- cubic NiCu$_7$ in #225, $\mathrm{H_{i}}$: r²SCAN E$_{bind}$ (single H interstitial) -0.17 eV, ΔV on adding one H atom 2.5 Å^3, change in total magnetic moment of the cell on adding one H atom 0.00 Bohr magnetons
- rhombohedral Rb$_2$Y$_3$BO$_4$N$_2$ in #166: an estimate of Ce³⁺'s light (PBEsol ΔSCF and a learned potential's force constants, scaled to measurement) estimated photon energy of 5d → 4f emission from trivalent cerium 2.16 eV
- rhombohedral ZrN (zirconium nitride) in #166: r²SCAN atomic volume 12.1 Å3/atom; vs experiment: ZrN (Fm-3m): volume 11.99 Å³/atom (diffraction)
- orthorhombic NiIr$_2$ in #71: r²SCAN total magnetic moment per atom 0.00 Bohr magnetons per atom
- rhombohedral MgGe$_4$Te$_2$ in #166: r²SCAN+rVV10 shear modulus of elasticity 27 GPa, E 69 GPa
- orthorhombic gadolinium aluminate: r²SCAN density ρ 7.44 g/cm3, signed distance to the hull of all other phases (positive above) -20 meV atom⁻¹, cohesive energy 6.81 eV/atom; vs experiment: density 7.44 g/cm³ (perovskite, from unit-cell volume)
- KBe4P3 in P4/mmm: r²SCAN calculated energy gap 1.08 eV
- rhombohedral InGaS$_3$ in #160: r²SCAN+rVV10 density ρ 4.25 g/cm3, signed distance to the hull of all other phases (positive above) 21 meV atom⁻¹, cohesive energy 3.76 eV/atom
- monoclinic DyTiO$_3$Cl in #12: r²SCAN+rVV10 density ρ 5.54 g/cm3, signed distance to the hull of all other phases (positive above) -16 meV atom⁻¹
- (20$\bar{2}$1)-oriented hexagonal VRu$_3$ surface in #194: r²SCAN WF 4.78 eV
- orthorhombic TaO(BO$_3$) in #74, (101) surface: r²SCAN+rVV10 surface formation energy 0.64 J m-2
- Cu6Se3S in Cmm2: r²SCAN atomic volume 16.8 Å3/atom
- monoclinic ZnAl$_2$TiN$_4$ in #7, $\mathrm{Ni_{Ti}}$: the study of a defect (r²SCAN, against HSE06's band edges) formation energy of the defect with the Fermi level at mid-gap, under growth conditions that favour it 3.36 eV
- Cd4ZnBe3S8 in C2: r²SCAN+rVV10 ΔE$_f$ -0.95 eV/atom
- Sr2Ga2Se5 in Pbca: r²SCAN+rVV10 shear modulus of elasticity 23 GPa, E 58 GPa
- tetragonal CuMg$_4$O$_5$ in #87: r²SCAN+U ΔE$_f$ -2.56 eV/atom
- HfNiGe in Pnma: r²SCAN atomic volume 15.1 Å3/atom
- CaNdAlO4 in Cmmm: r²SCAN ΔE$_f$ -3.45 eV/atom
- La2NiSn6 in Fm-3m: r²SCAN total magnetic moment per atom 0.00 Bohr magnetons per atom
- HoPdSb in F-43m: HSE06 (remark: 4f levels left out) calculated energy gap 0.43 eV
- tetragonal Th$_8$Tc$_{15}$Si$_{16}$ in #115, non-spin-polarized: r²SCAN density ρ 8.87 g/cm3, cohesive energy 6.21 eV/atom, DOS at the Fermi level 0.784 per eV per atom
- cubic ZrPd$_6$Sn in #225: r²SCAN density ρ 11.01 g/cm3, signed distance to the hull of all other phases (positive above) 38 meV atom⁻¹, cohesive energy 4.82 eV/atom, DOS at the Fermi level 0.21 per eV per atom
- Ti29N32 in Pmm2: r²SCAN total magnetic moment per atom 0.00 Bohr magnetons per atom
- monoclinic Sr$_2$BiTaO$_6$ in #14: HSE06 atomic volume 14.6 Å3/atom